intermetallic MoRuNi2 (space group I4/mmm) by TM -> density of states N(E) averaged over approximately EF ± 0.2 eV 1.302 states/eV per atom, Fermi-surface average of vF 2.574 10⁵ m/s
BaSnO3 (space group R-3) by rigid-ion Morse (force field) -> atomic volume 16.2 Å3/atom; vs measured: BaSnO3 (Pm-3m): volume 13.87 Å³/atom (diffraction)
Rb2HgGeSe4 (space group I-42m), -0.5% biaxial strain parallel to (100) by PET-OMat-S (machine-learned potential) -> ΔE vs. the undeformed cell 0.218 meV atom⁻¹, mean in-plane stress σ∥ (positive = tensile) -0.228 GPa
intermetallic MnPt3Ga2 (space group P-3m1) by GGA-PBEsol (remark: not the ground state) -> lowest zone-center optical phonon frequency (negative if imaginary) 68.32 cm^-1
ZnHfS2O (space group Cc) by r2SCAN+D3(BJ)-ATM -> average high-frequency dielectric constant 7.033, zero-frequency electronic refractive index (directional average) 2.652
SnBr2 (space group C2/m), at 8 GPa by rVV10 -> lowest zone-center optical phonon frequency (negative if imaginary) 41.88 cm^-1
zinc nickel silicide Zn2NiSi (space group P63/mmc) by r2SCAN+rVV10 -> atomic volume 13.0 Å3/atom
Pb2SnSSe2 (space group P-3m1), +2% biaxial strain parallel to (10-10) by r²SCAN (remark: without LO-TO splitting) -> maximum zone-center phonon frequency (no LO-TO splitting) 199 cm^-1
BeZn3S2Se2 (space group R3m) by r²SCAN -> direction-averaged hole mass mh (harmonic mean) 0.409 m_e
α-NSe, pressurized to 0.5 GPa by r2SCAN+D3(BJ) -> atomic volume 17.7 Å3/atom
strontium calcium cadmium oxide SrCa2Cd3O6 (space group C2/m) by HSE -> formation energy per atom -1.99 eV atom⁻¹
WMo2S4Te2 (space group Cm), -1% uniaxial strain along [010] by HSE06+D3(BJ) -> calculated band gap 1.22 eV